First-principles data

TaMoRe₂ (space group P2/m, #10) was studied in PBE, where its average volume per atom equals 16 Å^3/atom.

Within PBEsol, Al4PAs2Sb (space group R3m) is found to have a transverse acoustic velocity v_T in polycrystalline form of 3.214 km/s and a Debye temperature (elastic) of 370.5 K.

In₈N₇As (space group Cm, #8) was studied in r2SCAN, where its calculated bandgap equals 0.0 eV.

TiMoTe₄ (space group P-6m2, #187) (-1.2% biaxial strain in the (0001) plane) was studied in LDA, where its near-Fermi-level density of states (DOS, window half-width ≈ 0.2 eV) equals 0.398 states/eV per atom, its strain energy per atom equals 2.245 meV atom⁻¹ and its average in-plane stress (σ_xx + σ_yy)/2 (tensile > 0) equals -1.244 GPa.

SrAl₂ZrO₆ (space group P4/mmm, #123) (at 2 GPa) was studied in PBE, where its effective mass of electrons equals 0.62 m0.

ordered AlP₀.₈As₀.₂ (space group I-4, #82) was studied in PBEsol (remark: doubtful), where its effective mass of electrons equals 0.31 m0.

Within MACE-MPA-0 (machine-learned potential), Nb3HfO8 (space group Immm) is found to have a formation energy of -2.8 eV per atom.

carbon (C) (space group Fd-3m, #227) (+3% biaxial strain in the (001) plane, other dimensions held) was studied in r²SCAN+D3(BJ)-ATM (remark: without LO-TO splitting), where its maximum zone-center phonon frequency (no LO-TO splitting) equals 1269 cm-1. In experiments on unstrained C (diamond, Fd-3m), the highest zone-centre phonon is 1332 cm⁻¹ (single crystal, T2g, Raman).

Within PBE+U, CsNiBF₆ (space group Imma, #74) is found to have a length of lattice vector a of 6.857 Å, a lattice constant b of 7.061 Å and a lattice constant c of 9.638 Å.

MgHgCu₃S₅ (space group R3m, #160) was studied in PBEsol, where its average volume per atom equals 19 Å^3/atom.

Within HSE06@PBE, GaAl₂N₃ (space group P3m1, #156) (+0.5% biaxial strain in the (0001) plane) is found to have a calculated bandgap of 4.1 eV. Measurements on GaAl2N3 (alloy, P63mc) find a band gap of 4.87 eV (film, optical transmittance and reflectance).

Within PET-OMat-S (machine-learned potential), PbSiCSn (space group P3m1, #156) (remark: without LO-TO splitting) is found to have a maximum zone-center phonon frequency (no LO-TO splitting) of 758 cm-1.